| Compound | measured | Functional | Volume per atom [A^3/atom] |
|---|---|---|---|
| face-centered cubic Au | volume 16.88 Å³/atom (293 K, diffraction) | EAM (force field) | 18 |